Calculated properties

MoNiGa (I4mm) | LDA | volume: 12.7 Å³/atom
Ti-Al compound Ti₂Al (I4/mcm) | r2SCAN | density: 3.984 g/cm³ | mean distance to the nearest neighbour: 2.615 Å | lattice constant a: 6.367 Å | lattice constant c: 5.047 Å | mean distance from the Ti site to its 5 nearest neighbours: 2.724 Å
CaF2 (Fm-3m), -0.75% uniaxial strain along [111] | LDA | calculated smallest direct gap: 7.637 eV; vs observed: unstrained CaF2 (Fm-3m): smallest direct gap 12.1 eV (far-UV reflectance)
hafnium zirconium platinum selenide HfZrPtSe₆ (P3m1), (0001) plane strained biaxially by -0.5% | rev-vdW-DF2 | energy relative to the unstrained cell: 0.573 meV/atom | mean in-plane stress, positive in tension: -0.747 GPa
tantalum zirconium germanide Ta₂ZrGe₆ (C222) | WC | density of states within about 0.2 eV of the Fermi level: 0.269 states/eV per atom
AgTlSnClF₅ (P1) | PBEsol | shear modulus (Hill average): 5.39 GPa | Young's modulus (Hill average): 14.43 GPa | highest zone-centre vibration of the computed cell: 517.6 cm⁻¹ | energy of mixing from AgTlSnF6 and AgTlSnCl6 in the P312 structure: -11.73 meV/atom | Poisson's ratio (Hill average): 0.340 | longitudinal speed of sound in a polycrystal: 2.095 km/s
ordered Ta₀.₅Nb₀.₅Mo₂ (P3̄m1) | AM05 (remark: doubtful: it includes the strain energy of another functional's geometry) | formation energy: -0.10 eV/atom
calcium magnesium phosphide CaMg₅P₄ (P3̄m1), (0001) plane strained biaxially by +0.8% | r2SCAN (remark: without LO-TO splitting) | highest zone-center phonon frequency: 356 cm-1